PbSnCdSe3 (Imm2) by SevenNet-0 (machine-learned potential) (remark: without LO-TO splitting) → highest Γ-point phonon frequency 137 cm-1
BaCaPCl (R3m) by PET-MAD-S 1.6 (machine-learned potential) (remark: without LO-TO splitting) → highest Γ-point phonon frequency 257 cm-1
Cs2YScS4 (P-3m1) by SevenNet-l3i5 (machine-learned potential) (remark: without LO-TO splitting) → highest Γ-point phonon frequency 301 cm-1
Zr6NO (R-3) by GGA-PBEsol (remark: without LO-TO splitting) → highest Γ-point phonon frequency 520 cm-1
YMn2PbSi (I4mm) by MACE-MPA-0 (machine-learned potential) (remark: not the ground state; without LO-TO splitting) → highest Γ-point phonon frequency 319 cm-1
TaZrTi2O8 (P422) by SevenNet-l3i5 (machine-learned potential) (remark: without LO-TO splitting) → highest Γ-point phonon frequency 675 cm-1
Hf2ZrNi4Si4 (Immm) by GGA-PBEsol (remark: without LO-TO splitting) → highest Γ-point phonon frequency 412 cm-1
Au2In4Sn (I4mm) by PET-OMat-S (machine-learned potential) (remark: without LO-TO splitting) → highest Γ-point phonon frequency 100 cm-1
Ba3SiCl2 (Immm) by PET-MAD-S 1.6 (machine-learned potential) (remark: without LO-TO splitting) → highest Γ-point phonon frequency 209 cm-1
ScRhPtSn (I-4m2) by PET-OMAD-S (machine-learned potential) (remark: without LO-TO splitting) → highest Γ-point phonon frequency 257 cm-1
Li4UO5 (I4/m), biaxial ε∥ = +1.5%, (001) plane by r²SCAN (remark: without LO-TO splitting) → highest Γ-point phonon frequency 707 cm-1
C17H13F3O5S (P-1), under an applied pressure of 2 GPa by rVV10 (remark: without LO-TO splitting) → highest Γ-point phonon frequency 3187 cm-1
ordered In0.6Al0.4P0.8As0.2 (Imm2) by GGA-PBEsol (remark: without LO-TO splitting) → highest Γ-point phonon frequency 416 cm-1
BaCdIn (C2/m) by PET-OMat-S (machine-learned potential) (remark: without LO-TO splitting) → highest Γ-point phonon frequency 116 cm-1
Sr2YRuO6 (P4/mmm) by SevenNet-0 (machine-learned potential) (remark: without LO-TO splitting) → highest Γ-point phonon frequency 754 cm-1
Na2ScSbSe4 (P2/m) by GGA-PBEsol (remark: without LO-TO splitting) → highest Γ-point phonon frequency 249 cm-1
CaIrFeP2 (I-4m2) by r²SCAN (remark: without LO-TO splitting) → highest Γ-point phonon frequency 401 cm-1
Ca2Pd2Ag (C2/c) by r²SCAN (remark: without LO-TO splitting) → highest Γ-point phonon frequency 205 cm-1
MgTiZn (P4/nmm) by PET-OMat-S (machine-learned potential) (remark: without LO-TO splitting) → highest Γ-point phonon frequency 256 cm-1
carbon dioxide (P42/mnm) by LDA (remark: without LO-TO splitting) → highest Γ-point phonon frequency 2389 cm-1; vs experiment: CO2 (alpha-CO2 (cubic), Pa-3): highest zone-centre phonon = 2344 cm⁻¹ (film, 65 K, infrared transmission spectroscopy)
Pb2ZrO6 (P-3m1) by MACE-MPA-0 (machine-learned potential) (remark: without LO-TO splitting) → highest Γ-point phonon frequency 473 cm-1
ZrMnPt2 (P4/mmm) by PET-OMat-S (machine-learned potential) (remark: without LO-TO splitting) → highest Γ-point phonon frequency 214 cm-1
Ti3IrN (Pm-3m) by GGA-PBEsol (remark: without LO-TO splitting) → highest Γ-point phonon frequency 694 cm-1
Ag2Zn2AlGaS6 (P1) by PET-OMAD-S+D3(BJ) (machine-learned potential) (remark: without LO-TO splitting) → highest Γ-point phonon frequency 481 cm-1